r2SCAN meta-GGA run on SrLa2RuO6 in R-3, #148, substitutional chlorine on the oxygen site (ClO), 1 in 24 finished: calculated energy gap between occupied and unoccupied states = 0.304 eV
AM05 run on SrNi3O4 in Pm-3n, #223 finished: D(E) averaged from about 0.4 eV below to about 0.4 eV above EF = 0.611 states/eV per atom
DFT (PBEsol) run on MnNiFe6Co6 in Amm2 finished: density = 8.659 g/cm³, average nearest-neighbour interatomic distance = 2.409 angstrom, lattice constant a = 2.800 angstrom, b-axis lattice constant = 3.967 angstrom, cell parameter along the c axis = 27.71 angstrom, mean bond length at the Mn site for 8-fold coordination = 2.438 angstrom
HSE06 hybrid DFT run on Nb6MoCr (100) surface in I4/mmm, #139, 6.8 Å film finished: spin polarization P close to the Fermi level = 14.45 %, largest atomic spin magnetic moment = 3.349 Bohr magnetons
r2SCAN meta-GGA run on ZrAuAl2 (010) surface in Cmcm, #63, 15.3 Å film finished: E_vac − EF = 3.74 eV
DFT (PBEsol) run on Ta3NbW4 in I4mm, #107 finished: volume = 16.5 Å³/atom
MACE-MPA-0 (machine-learned potential) run on Mo3Si4Ge2 in C2, #5 finished: S-wave velocity of the polycrystalline material = 4.409 km/s, θD from the mean sound velocity = 602.9 K
DFT (PBEsol) run on Cs2SnHg2Te4 in C2/m, #12 (remark: without LO-TO splitting) finished: highest optical phonon frequency at Γ = 138 cm-1
r2SCAN+rVV10 run on CoAlF6 in R-3, Si substituting for Al, 1 in 4 (remark: doubtful: the run may have ended in a false, metastable or unconverged electronic or spin state) finished: D(E) averaged from about 0.4 eV below to about 0.4 eV above EF = 0.224 states/eV per atom, spin polarization P close to the Fermi level = -100 %, total spin magnetic moment of the cell = 15 Bohr magnetons, largest atomic spin magnetic moment = 3.146 Bohr magnetons
HSE06 hybrid DFT run on Hg2Zn6SeSTe6 in Cm, #8 finished: mean bond length at the Hg site for 4-fold coordination = 2.691 angstrom
r2SCAN+SOC run on Zr2N2Te in P-3m1, Hf substituting for Zr, 1 in 12 finished: D(E) averaged from about 0.4 eV below to about 0.4 eV above EF = 0.105 states/eV per atom
vdW-DF-cx run on 1T-PtS2 in P-3m1, Co substituting for Pt, 1 in 9 finished: calculated max. energy gap near EF = 0.297 eV, calculated energy gap between occupied and unoccupied states = 0.000 eV [experimental value: undoped PtS2 (P-3m1): band gap 0.7 eV (powder, quoted from Hulliger)]